Formula & Symmetry & Functional & Remark & Result & measured \\
\hline
CuCo4GaS8 & F-43m & r2SCAN meta-GGA & - & electronic permittivity 14.0; ionic permittivity 0.62; refractive index 3.74; birefringence 0.000; reflectance below the gap 0.335; electronic polarisability 42.0 Å³ per formula unit & - \\
α-PbO2-type ZnF$_{2}$ & - & HSE06 hybrid DFT & - & electronic permittivity 2.32; refractive index 1.52; birefringence 0.017; reflectance below the gap 0.043; electronic polarisability 2.48 Å³ per formula unit & ZnF2 (rutile, P42/mnm): refractive index 1.497 (single crystal) \\
tetragonal double perovskite Ba$_{2}$HoTaO$_{6}$ & - & r2SCAN meta-GGA & - & electronic permittivity 4.28; ionic permittivity 32.1; refractive index 2.07; birefringence 0.007; reflectance below the gap 0.121; electronic polarisability 18.7 Å³ per formula unit & - \\
rhodonite (MnSiO$_{3}$) & - & r2SCAN+U and HSE06 & - & electronic permittivity 2.99; ionic permittivity 6.02; refractive index 1.73; birefringence 0.014; reflectance below the gap 0.072; electronic polarisability 5.55 Å³ per formula unit & refractive index 1.733 (rhodonite, at 589 nm), size of the birefringence 0.013 (rhodonite, single crystal, at 589 nm) \\
Ca$_{10}$V$_{6}$O$_{25}$ & P$\bar{6}$, hexagonal & r2SCAN meta-GGA & has imaginary modes & electronic permittivity 3.36; ionic permittivity 6.90; refractive index 1.83; birefringence 0.016; reflectance below the gap 0.087; electronic polarisability 61.8 Å³ per formula unit & - \\
LaAuS$_{2}$ & Pnnm, orthorhombic & r2SCAN and r2SCAN+rVV10 & - & electronic permittivity 6.91; ionic permittivity 19.3; refractive index 2.63; birefringence 0.242; reflectance below the gap 0.201; electronic polarisability 16.0 Å³ per formula unit & - \\
AgMn(SeO$_{4}$)$_{2}$ & P$\bar{1}$, triclinic & HSE06 hybrid DFT & - & electronic permittivity 3.56; refractive index 1.89; birefringence 0.147; reflectance below the gap 0.094; electronic polarisability 16.9 Å³ per formula unit & - \\
BaInGaF6 & P3m1 & HSE06 hybrid DFT & - & electronic permittivity 2.83; refractive index 1.68; birefringence 0.045; reflectance below the gap 0.065; electronic polarisability 12.1 Å³ per formula unit & - \\
CaBe(PO$_{4}$)F & P2$_{1}$/c, monoclinic & r2SCAN meta-GGA & - & electronic permittivity 2.57; ionic permittivity 4.40; refractive index 1.60; birefringence 0.029; reflectance below the gap 0.054; electronic polarisability 7.24 Å³ per formula unit & refractive index 1.556 (herderite, at 589 nm, least principal value) \\
Ba$_{4}$LaIr$_{3}$O$_{12}$ & C2/m, monoclinic & HSE06 hybrid DFT & - & electronic permittivity 5.95; refractive index 2.44; birefringence 0.766; reflectance below the gap 0.175; electronic polarisability 45.6 Å³ per formula unit & - \\
Na$_{4}$Zr$_{2}$Si$_{3}$O$_{12}$ & R$\bar{3}$c, rhombohedral & r2SCAN meta-GGA & - & electronic permittivity 2.93; ionic permittivity 8.97; refractive index 1.71; birefringence 0.032; reflectance below the gap 0.069; electronic polarisability 25.2 Å³ per formula unit & refractive index 1.715 (at 589 nm, middle principal value) \\
Y2Sc4S9 & P-3c1 & r2SCAN meta-GGA & - & electronic permittivity 6.73; ionic permittivity 12.2; refractive index 2.59; birefringence 0.012; reflectance below the gap 0.197; electronic polarisability 53.0 Å³ per formula unit & - \\
NaCu$_{3}$Te$_{2}$ & R$\bar{3}$m, rhombohedral & r2SCAN meta-GGA & - & electronic permittivity 10.1; ionic permittivity 11.6; refractive index 3.17; birefringence 0.586; reflectance below the gap 0.271; electronic polarisability 22.2 Å³ per formula unit & - \\
CaV(PO$_{4}$)$_{2}$ & C2/m, monoclinic & HSE06 hybrid DFT & - & electronic permittivity 3.38; refractive index 1.84; birefringence 0.156; reflectance below the gap 0.087; electronic polarisability 15.1 Å³ per formula unit & - \\
BiZrTaO$_{6}$ & P$\bar{3}$1c, trigonal & HSE06 hybrid DFT & - & electronic permittivity 4.92; refractive index 2.22; birefringence 0.094; reflectance below the gap 0.143; electronic polarisability 16.8 Å³ per formula unit & - \\
GaS & R$\bar{3}$m, rhombohedral & HSE06 hybrid DFT & - & electronic permittivity 5.68; refractive index 2.38; birefringence 0.305; reflectance below the gap 0.167; electronic polarisability 6.29 Å³ per formula unit & GaS (P63/mmc): refractive index 2.715 (at 633 nm); GaS (beta, hexagonal layered, P63/mmc): electronic permittivity 6.54 (single crystal, in the basal plane, 300 K, refractive index dispersion from transmission and reflection) \\